Simulation summary

At the DFT-PBE level, a neutral Ti vacancy (site 1 of 2) in ZrTi3Si8 [C222] (24-atom cell) shows a density of states within about 0.4 eV of the Fermi energy of 0.444 states/eV per atom.
According to HSE06@PBE, a free-standing 2D crystal of tetragonal LaOBiS2 (2 monolayers) has a CBM depth below vacuum of 4.4 eV.
At the DFT (LDA) level, AgTaO3 [R-3c] shows a cell volume per atom of 12 Å3/atom. Experiment gives AgTaO3 (R3c) a volume of 12.10 Å³/atom (diffraction).
At the DFT-PBEsol level, ZrTa2Ga9(100) surface [C2/m] (film 20.7 angstroms in thickness) shows a specific surface energy of 1.4 J/m^2.
At the DFT-r2SCAN level, ordered Sn0.5Ge0.5 [P63/mmc] shows a density of states within about 0.2 eV of the Fermi energy of 0.484 states/eV per atom and a Fermi velocity averaged over the Fermi surface of 10.19 10⁵ m/s.
At the DFT-PBEsol level, a free-standing 2D crystal of BiGaS3 shows a heat of formation of -0.4 eV per atom.
According to DFT-r2SCAN, a neutral Ti-site vacancy (v(Ti)) in TiVO4 [Pc] (36 atoms per supercell) has a density of states within about 0.4 eV of the Fermi energy of 0.137 states/eV per atom, a spin polarisation of the electronic states near the Fermi level of 85.04 %, a net magnetic moment of the simulation cell (spin only) of 2 Bohr magnetons and a maximum local spin moment of 0.687 Bohr magnetons.
At the DFT-PBEsol level, the (010) surface of TiPtSi [Pnma] (3.8 Å film) shows an E_vac − E_F of 4.3 eV.
According to MACE-MPA-0 (machine-learned potential), HfZrSi2O8 [Imm2] has a heat of formation of -3.0 eV per atom.
At the DFT-PBE level, a (0001) slab of lonsdaleite (C) [P63/mmc] (film thickness: 10.4 Å, termination: H) shows a CBM depth below vacuum of 0.8 eV.
According to PET-OMat-S (machine-learned potential), C40 CrSi2(0001) surface [P6222] (film 8.5 angstroms in thickness) has a specific surface energy of 1.7 J/m^2.
According to DFT-PBE, Ga2Al2PN3(110) surface [Fmm2] (film 7.2 angstroms in thickness) has a specific surface energy of 1.8 J/m^2.
At the DFT-r2SCAN level, IrCo2(11-20) surface [P-3m1] (film 6.6 angstroms in thickness) shows a density of states within about 0.2 eV of the Fermi energy of 0.970 states/eV per atom, a spin polarisation of the electronic states near the Fermi level of -48.48 % and a maximum local spin moment of 2.107 Bohr magnetons.
At the MACE-MPA-0 (machine-learned potential) level, RbPb2AsBr2 [P-6m2] shows a heat of formation of -0.9 eV per atom.
At the DFT-PBE level, GeSi5(100) surface [Imm2] (film thickness: 7.8 Å, termination: H) shows a calculated electronic band gap of 1.2 eV.
According to DFT-PBE, ZrGa2-type TiAl2(100) surface (film 3.9 angstroms in thickness) has a mean distance to the closest neighbouring atom of 2.779 Å, a slab thickness between the outermost nuclei of 2.167 Å and a separation of the closest pair of atoms of 2.743 Å.